Computed values

formula & symmetry & theory & result & expt. \\
\hline
Mn$_3$WO$_6$ & No. 148 & r2SCAN+U & V/N 12 Å³/atom & volume = 11.96 Å³/atom (diffraction) \\
Zr$_5$AgSn$_3$(10$\bar{1}$1) surface & No. 193 & r2SCAN & work function φ 3.7 eV & - \\